PbU2Se5 (P21/c): calculated and measured properties

Volume: lab: 25.70 Å³/atom (diffraction) | calculated: r2SCAN+rVV10 25.93 Å³/atom